First-principles data

HSE06@PBE run on bismuth thioiodide (Pnma, orthorhombic), (010) surface, slab thickness = 6.2 Å finished: calculated band gap = 2.38 eV [experimental value: bulk BiSI (Pnma): band gap 1.63 eV (band-edge photoluminescence peak at room temperature)]
DFT (PBEsol) run on SiC (P63/mmc), (10-10) surface, 9.9 Å film finished: mean distance to the nearest neighbour = 1.989 Å, distance between the film's outermost nuclei = 8.827 Å, shortest distance between two atoms = 1.953 Å
RPBE run on HfPtSi (Pnma), Al substituting for Si, 1 in 8 (remark: doubtful: it includes the strain energy of another functional's geometry) finished: substitution energy = 0.54 eV
rev-vdW-DF2 run on Mo2SeTe3 (P3m1, trigonal), arsenic on the tellurium site (As_Te) (site 3 of 3), 1/12 substitution finished: lattice constant a = 3.454 Å, lattice constant c = 13.71 Å, mean distance from the doped site to its 3 nearest neighbours = 2.578 Å, change in volume per atom = -1.813 %
r2SCAN+rVV10 run on platinum disulphide (P-3m1, trigonal), neutral antisite sulfur on the platinum sublattice (S_Pt), in the sulfur-rich limit, using a cell of 27 atoms (remark: doubtful: it relaxed to a cell whose proportions differ from the given one's by over 8%) finished: defect formation energy = 1.14 eV
r2SCAN meta-GGA run on alpha-caesium chloride (Pm-3m, cubic), (110) surface, slab thickness = 17.2 Å finished: ionization potential = 5.71 eV [experimental value: CsCl (Pm-3m): ionisation energy 7.71 eV (photoelectric threshold)]
DFT (PBE) run on antifluorite dipotassium monosulfide, arsenic on the sulfur site (As_S), 1/8 substitution finished: net spin moment of the cell = 1 μB, largest spin moment on one atom = 0.264 μB
SevenNet-0 (machine-learned potential) run on In2AlGa3N6 (P1, triclinic) finished: bulk modulus = 163 GPa
PET-OMat-S (machine-learned potential) run on In4S4TeSe (P1, triclinic) finished: volume = 25.3 Å³ per atom
DFT (PBE) run on ilmenite cadmium metastannate (R-3, rhombohedral) (remark: doubtful) finished: static permittivity = 13.5
DFT (PBE) run on PbGe3STe3 (Pm, monoclinic) finished: mean electron mass = 0.50 electron masses
MACE-MPA-0 (machine-learned potential) run on MgCdZnO3 (Imm2, orthorhombic), neutral cadmium vacancy (V_Cd), vs. pure elements, 30 atoms/cell finished: defect formation energy = 3.64 eV
DFT (PBE) run on Nb2AsP (Imm2, orthorhombic), neutral copper in an interstitial position (Cu_i), 36-atom supercell (remark: doubtful: the average over energy may be far from the value at the Fermi level itself, and can even change the other way) finished: density of states within about 0.4 eV of the Fermi level = 0.285 states/eV per atom
DFT (PBE) run on Fe2Co3 (I4/mmm, tetragonal) finished: volume = 11.4 Å³ per atom
r2SCAN meta-GGA run on CrCl3, sheet finished: ionization potential = 7.29 eV
DFT (PBE) run on Na4AgCl5 (Immm), (100) surface, 8.0 Å film finished: surface energy = 0.29 J/m²
DFT (PBE) run on TaNbVN3 (P3m1, trigonal), neutral nitrogen vacancy (Vac_N) (next to 3 Nb and 3 V), 24-atom supercell finished: mean outward shift of the defect site's first shell of neighbours = 0.029 Å, largest shift of a host atom = 0.068 Å
PBE+D3(BJ) run on scandium sesquitelluride (R-3m, rhombohedral), neutral scandium vacancy (V_Sc), in the tellurium-rich limit, using a cell of 35 atoms finished: defect formation energy = 1.44 eV
DFT (PBEsol) run on PbCdSeTe (R3m) finished: bulk modulus = 56 GPa
PET-OMAD-S (machine-learned potential) run on rock salt titanium(III) nitride, (110) surface, slab thickness = 10.5 Å finished: surface energy = 3.04 J/m²
DFT (PBEsol) run on scandium sesquioxide (R-3c, rhombohedral), (10-11) surface, slab thickness = 8.8 Å finished: surface energy = 1.83 J/m²
PW91 run on wurtzite boron nitride, (10-10) surface, slab thickness = 8.8 Å finished: ionization potential = 6.42 eV
DFT (PBE) run on PbGeCSi (R3m, rhombohedral), phosphorus on the carbon site (P_C), 25% P substitution finished: density of states within about 0.4 eV of the Fermi level = 0.187 states/eV per atom
PBE+D3(BJ) run on bismuth tellurium chloride (P63mc, hexagonal), 2D form, 2L (remark: doubtful) finished: electron affinity = 5.77 eV
HSE06@PBE run on rutile germanium(IV) oxide, (100) surface, slab thickness = 6.6 Å finished: electron affinity = 5.65 eV
DFT (PBEsol) run on In6TeSe3S2, Bi substituting for S in a sheet, 1 in 6 finished: lattice constant a = 7.010 Å, height between the outermost atoms = 5.908 Å, mean distance from the doped site to its 3 nearest neighbours = 2.833 Å, change in area per atom = 2.700 %
PBE+D3(BJ) run on Bi2SbTe3 (P3m1, trigonal) finished: lattice constant a = 4.383 Å, lattice constant c = 23.67 Å
DFT-LDA run on PtNiSi2 (Pmn21), (010) surface, 10.8 Å film finished: work function = 4.98 eV
DFT (PBEsol) run on aluminum(III) oxide (R-3, rhombohedral), neutral aluminum vacancy (V_Al) (site 3 of 3), 40-atom supercell finished: net spin moment of the cell = 3 μB, largest spin moment on one atom = 0.426 μB
PW91 run on NaLuO2 (I41/amd, tetragonal), (001) surface, slab thickness = 5.0 Å finished: electron affinity = 1.81 eV
DFT (PBE) run on B19 MgCd, (110) surface, slab thickness = 8.2 Å finished: mean distance to the nearest neighbour = 2.979 Å, distance between the film's outermost nuclei = 6.062 Å, shortest distance between two atoms = 2.978 Å
optB86b-vdW run on zirconium(IV) carbide (P63/mmc, hexagonal) (remark: doubtful) finished: density of states within about 0.4 eV of the Fermi level = 0.181 states/eV per atom